formula  space group  case  measured  functional  remark  result
C15 YIr2  #227  -  -  DFT (PBE)  -  density of electronic states g(E) within roughly 0.2 eV on either side of the Fermi level 0.596 states/eV per atom
ZrTa2NbN4  #65  at a pressure of 4.5 GPa  -  WC  -  density of electronic states g(E) within roughly 0.2 eV on either side of the Fermi level 0.379 states/eV per atom
CrTi2HfN4  #47  -1% (001) biaxial strain  -  DFT (PBE)  -  density of electronic states g(E) within roughly 0.2 eV on either side of the Fermi level 0.382 states/eV per atom; degree of spin polarisation around EF -4.94 %; largest single-site spin moment (m_max) 1.923 Bohr magnetons
SnCd2SeTe2  #164  -  -  r2SCAN meta-GGA  -  density of electronic states g(E) within roughly 0.2 eV on either side of the Fermi level 0.146 states/eV per atom
La2Au2GeIn  #156  -  -  WC  -  density of electronic states g(E) within roughly 0.2 eV on either side of the Fermi level 0.661 states/eV per atom
PbSiGe2  #156  -1.5% strain applied along the [0001] axis  -  DFT (PBE)  -  density of electronic states g(E) within roughly 0.2 eV on either side of the Fermi level 0.139 states/eV per atom; ΔE vs. the undeformed cell 1.907 meV/atom; axial stress under uniaxial loading (tensile positive) -1.400 GPa
RhCu  #65  at a pressure of 3 GPa  -  DFT (PBE)  -  density of electronic states g(E) within roughly 0.2 eV on either side of the Fermi level 1.278 states/eV per atom; Fermi-surface average of vF 3.437 10⁵ m/s
TaVWN3  #38  uniaxial ε_[001] = +2.4%, ε⊥ = 0  -  TPSS  -  density of electronic states g(E) within roughly 0.2 eV on either side of the Fermi level 0.450 states/eV per atom
barium disilicide (BaSi2)  #191  at a pressure of 1 GPa  -  RPBE  -  density of electronic states g(E) within roughly 0.2 eV on either side of the Fermi level 0.645 states/eV per atom
Zr3MoC4  #12  +3% strain applied along the [001] axis  -  revPBE  -  density of electronic states g(E) within roughly 0.2 eV on either side of the Fermi level 0.360 states/eV per atom
Fe3AlB  #221  -  -  DFT-LDA  -  density of electronic states g(E) within roughly 0.2 eV on either side of the Fermi level 0.734 states/eV per atom; degree of spin polarisation around EF -72.77 %; largest single-site spin moment (m_max) 1.510 Bohr magnetons
CaAl2Ge2  #164  using the CaAl2Si2 cell parameters  -  optB88-vdW  -  density of electronic states g(E) within roughly 0.2 eV on either side of the Fermi level 0.093 states/eV per atom
ditantalum nitride (Ta2N)  #162  -  -  r2SCAN meta-GGA  -  density of electronic states g(E) within roughly 0.2 eV on either side of the Fermi level 0.320 states/eV per atom
LaPt5  P6/mmm  -  -  LDA (VWN)  -  density of electronic states g(E) within roughly 0.2 eV on either side of the Fermi level 0.714 states/eV per atom
Ru3Rh  #187  -  -  r2SCAN meta-GGA  -  density of electronic states g(E) within roughly 0.2 eV on either side of the Fermi level 0.816 states/eV per atom; Fermi-surface average of vF 5.557 10⁵ m/s
WMoN2  #164  +1.5% strain applied along the [0001] axis  -  revPBE  -  density of electronic states g(E) within roughly 0.2 eV on either side of the Fermi level 0.467 states/eV per atom; Fermi-surface average of vF 7.103 10⁵ m/s
Sn3Si5  #156  -  -  SCAN  -  density of electronic states g(E) within roughly 0.2 eV on either side of the Fermi level 0.041 states/eV per atom
Pb3CGe2  #119  -  -  DFT (PBEsol)  -  density of electronic states g(E) within roughly 0.2 eV on either side of the Fermi level 0.339 states/eV per atom
CoV2Se4  C2/m  +2% uniaxial strain along [100]  -  LAK  -  density of electronic states g(E) within roughly 0.2 eV on either side of the Fermi level 0.605 states/eV per atom
hexagonal antiperovskite LiBa3N  -  -  -  optB88-vdW  -  density of electronic states g(E) within roughly 0.2 eV on either side of the Fermi level 0.676 states/eV per atom
CsMn2P2  I4/mmm  -  ordered moment 2.94 μB (for Mn, 3.5 K, neutron powder diffraction)  DFT (PBE)  -  density of electronic states g(E) within roughly 0.2 eV on either side of the Fermi level 0.656 states/eV per atom; degree of spin polarisation around EF -68.03 %; largest single-site spin moment (m_max) 1.877 Bohr magnetons
Pt3Al3BC  #38  using the Pt3In3BC cell parameters  -  DFT (PBE)  doubtful  density of electronic states g(E) within roughly 0.2 eV on either side of the Fermi level 0.343 states/eV per atom
YGa3  #221  -  -  LAK  -  density of electronic states g(E) within roughly 0.2 eV on either side of the Fermi level 0.386 states/eV per atom
Co2PtPdSi2  #115  +3% strain applied along the [001] axis  -  r2SCAN meta-GGA  -  density of electronic states g(E) within roughly 0.2 eV on either side of the Fermi level 0.499 states/eV per atom
L10 NiFe  -  -1% (001) biaxial strain  unstrained Fe0.5Ni0.5 (alloy, Fm-3m): ordered moment 2.54 μB (single crystal, for Fe, 300 K, disordered, neutron scattering)  DFT (PBE)  -  density of electronic states g(E) within roughly 0.2 eV on either side of the Fermi level 0.641 states/eV per atom; Fermi-surface average of vF 4.667 10⁵ m/s; degree of spin polarisation around EF -37.69 %; largest single-site spin moment (m_max) 2.608 Bohr magnetons; ΔE vs. the undeformed cell 1.968 meV/atom; mean in-plane normal stress in the tension-positive convention -2.788 GPa
Ti2SiGe  #10  -  -  r2SCAN meta-GGA  -  density of electronic states g(E) within roughly 0.2 eV on either side of the Fermi level 0.498 states/eV per atom; Fermi-surface average of vF 3.717 10⁵ m/s
TaGa3  I4/mmm  +1% biaxial strain in the (001) plane  -  MS2  -  density of electronic states g(E) within roughly 0.2 eV on either side of the Fermi level 0.200 states/eV per atom
TiTaRu2  #123  -  -  DFT (PBEsol)  -  density of electronic states g(E) within roughly 0.2 eV on either side of the Fermi level 0.776 states/eV per atom; Fermi-surface average of vF 3.300 10⁵ m/s; modulus of rigidity (Hill average) 83.48 GPa; modulus of elasticity (Hill average) 225.4 GPa; second-order elastic constant C11 367.3 GPa; second-order elastic constant C12 156.6 GPa
Sc3PbC  #221  -  -  r2SCAN meta-GGA  -  density of electronic states g(E) within roughly 0.2 eV on either side of the Fermi level 0.499 states/eV per atom; modulus of rigidity (Hill average) 82.42 GPa; modulus of elasticity (Hill average) 195.2 GPa; second-order elastic constant C11 221.8 GPa; second-order elastic constant C12 43.40 GPa; second-order elastic constant C44 78.17 GPa
TaPtS4  P2/m  -  -  DFT (PBE)  -  density of electronic states g(E) within roughly 0.2 eV on either side of the Fermi level 0.558 states/eV per atom
MoFe  #67  -  -  DFT (PBE)  -  density of electronic states g(E) within roughly 0.2 eV on either side of the Fermi level 0.751 states/eV per atom; degree of spin polarisation around EF 2.44 %; largest single-site spin moment (m_max) 2.237 Bohr magnetons
Hf2ZrTiSi4  Pm  +3% biaxial strain in the (001) plane  -  r2SCAN meta-GGA  -  density of electronic states g(E) within roughly 0.2 eV on either side of the Fermi level 0.261 states/eV per atom; ΔE vs. the undeformed cell 25.35 meV/atom; mean in-plane normal stress in the tension-positive convention 7.902 GPa